DFT results

According to DFT (PBEsol), rutile germania (-1.2% axial strain in the [001] direction) has a static εr of 14. When unstrained GeO2 (P42/mnm) is measured, the static permittivity is 14.5 (single crystal, in the basal plane, infrared reflectance).
According to HSE06@PBE, Mo2SeTe3 [P3m1] has a computed E_gap of 1.0 eV.
According to DFT-LDA, a nanosheet of gallium telluride (GaTe) (remark: without LO-TO splitting) has a top zone-centre optical mode of 292 cm^-1.
At the DFT (PBEsol) level, MoCr3O8 [P2/m] (under uniaxial strain of -2.4% in the [001] direction, other dimensions fixed) shows a magnetization M of 0.6 μB per atom.